First-principles data

r2SCAN+rVV10 with HSE06 band edges run on Fm-3m Ag(111) on a R-3m NaLuS2(10-14) substrate, coincidence cell 3 (remark: this method failed a lab check: a barrier's change between two metals on one substrate) finished: electron barrier = 0.977 eV, hole barrier = 2.27 eV
r2SCAN+rVV10 run on Cmce Ba2PdF6(100) covered by C2/m CuAl(001) (remark: this method failed a lab check: work of separation) finished: work of separation = 1.39 J/m²
r2SCAN+rVV10 with HSE06 band edges run on HfSSe/HfS3 bilayer finished: electron barrier from the lower sheet into the upper = -0.148 eV
r2SCAN+rVV10 with HSE06 band edges run on HgI2 on antimonene finished: electron barrier from the lower sheet into the upper = -0.371 eV
hybrid DFT (HSE06) run on wurtzite CdTe (space group P63mc) finished: theoretical band gap = 1.6 eV [experiment: CdTe (P63mc): band gap = 1.47 eV (film, UV-Vis absorption)]
r2SCAN+rVV10 with HSE06 band edges run on P21/m Pt6Si5(001) on a R-3m B6As(0001) substrate, coincidence cell 2 (remark: this method failed a lab check: a barrier's change between two metals on one substrate) finished: electron barrier = 1.41 eV, hole barrier = 1.98 eV
r2SCAN+rVV10 run on I4/mmm Y2BiO2(001) on P-4m2 InGaSb2(001) [zincblende (100)] finished: shortest distance across = 3.10 Å, interface dipole = 0.0220 eV
r2SCAN+rVV10 run on I-42d CuInSe2(103) covered by Pnnm RuP2(010) finished: work of separation = 1.10 J/m², shortest distance across = 2.21 Å, interface dipole = 0.210 eV
r2SCAN+rVV10 run on Fd-3m Si(100) covered by F-43m AlAs(110), coincidence cell 2 finished: work of separation = 1.37 J/m², shortest distance across = 2.36 Å, interface dipole = -0.297 eV
r2SCAN+rVV10 with HSE06 band edges run on C2/m Nb6C5(021) on a F-43m ZnSe(110) substrate (remark: this method failed a lab check: a barrier's change between two metals on one substrate) finished: electron barrier = 0.750 eV, hole barrier = 1.59 eV
r2SCAN+rVV10 with HSE06 band edges run on film of P63/m Si3N4(10-10) on P21/c Ca3WO6(10-1) finished: valence offset (film less substrate) = 1.91 eV, conduction offset (film less substrate) = 3.08 eV
DFT (r2SCAN) run on (Y,Nb)Ox-inserted amorphous SiO2/HfO2 (inserted cations: 75% Y, 25% Nb) (remark: a learned potential made the glass) finished: threshold shift = -0.374 V, added thickness = 2.73 Å, energy per cation from its crystalline oxide = -0.102 eV
r2SCAN+rVV10 run on I4/m XeIF7(112) on F-43m CdS(110) finished: work of separation = 0.264 J/m², shortest distance across = 2.53 Å, interface dipole = -0.189 eV
r2SCAN+rVV10 run on P4/nmm TaMoN(001) covered by Fm-3m TaN(100), coincidence cell 2 finished: work of separation = 1.75 J/m², shortest distance across = 2.04 Å, contact potential = 0.444 eV
r2SCAN+rVV10 with HSE06 band edges run on film of Pnma BiF3(101) on P63/mmc InSe(0001) finished: valence offset (film less substrate) = -3.44 eV
r2SCAN+rVV10 with HSE06 band edges run on film of Pnnm OsSb2(101) on P42/mnm SnO2(110) finished: valence offset (film less substrate) = 2.44 eV, conduction offset (film less substrate) = 0.468 eV
r2SCAN+rVV10 run on P4/nmm SnO(001) covered by Im-3m Nb(100) finished: shortest distance across = 2.81 Å, interface dipole = -0.368 eV
r2SCAN+rVV10 with HSE06 band edges run on film of Fm-3m ZrO2(110) on F-43m NbFeSb(110) finished: valence offset (film less substrate) = -3.18 eV, conduction offset (film less substrate) = 0.555 eV
r2SCAN+rVV10 run on I-42d CaGeN2(100) covered by Fm-3m MnS(100) finished: work of separation = 1.41 J/m², shortest distance across = 1.98 Å, interface dipole = -0.525 eV
r2SCAN+rVV10 run on I-42m Cu2WS4(001) covered by Fm-3m CaSe(100) finished: work of separation = 0.288 J/m², shortest distance across = 3.25 Å, interface dipole = -0.187 eV
r2SCAN+rVV10 run on Pm-3m Ti3AlN(100) covered by I4/mcm W2B(211) finished: work of separation = 4.22 J/m², shortest distance across = 2.22 Å, contact potential = 0.735 eV
r2SCAN+rVV10 run on Im-3m Nb(100) on Fm-3m SrO(100) (remark: this method failed a lab check: work of separation) finished: work of separation = 1.41 J/m²
r2SCAN+rVV10 run on R-3 SbI3(0001) covered by P-3m1 SrZn2As2(0001) finished: work of separation = 0.341 J/m², shortest distance across = 3.01 Å, interface dipole = 0.699 eV
r2SCAN+rVV10 run on Cr(110) in contact with Ti2N(110) (anti-rutile type) finished: work of separation = 3.29 J/m², work of adhesion (at most twice the metal's surface energy) = 3.29 J/m², contact angle = 87.1 degrees, spacing = 1.83 Å
r2SCAN+rVV10 run on P4mm BaTiO3(110) covered by Pnma YScO3(001) finished: work of separation = 2.82 J/m², shortest distance across = 1.97 Å, interface dipole = 0.272 eV
r2SCAN+rVV10 with HSE06 band edges run on MoS2/PtS2 bilayer finished: electron barrier from the lower sheet into the upper = 0.0985 eV
r2SCAN+rVV10 run on R-3m RbDyS2(0001) on P63/mmc MoTe2(0001) finished: work of separation = 0.218 J/m², shortest distance across = 3.66 Å, interface dipole = -2.17 eV
r2SCAN+rVV10 run on I-42d ZnSnP2(110) covered by P-4m2 InGaSb2(100) [zincblende (110)] finished: work of separation = 0.988 J/m², shortest distance across = 2.27 Å, interface dipole = -0.460 eV
r2SCAN+rVV10 with HSE06 band edges run on ZrSe2 on WSSe finished: electron barrier from the lower sheet into the upper = -1.54 eV
r2SCAN+rVV10 run on Fm-3m PtIn2(111) covered by I4/mmm Y2BiO2(103) finished: work of separation = 1.05 J/m², shortest distance across = 2.22 Å, contact potential = -0.641 eV
r2SCAN+rVV10 with HSE06 band edges run on P42/ncm AuBr(001) on P63/mmc MoS2(0001) finished: valence offset (film less substrate) = -0.125 eV, conduction offset (film less substrate) = 0.933 eV
r2SCAN with HSE06 band edges run on ZrO2 covered by HfPd (remark: a learned potential made the glass; doubtful) finished: hole barrier = 4.13 eV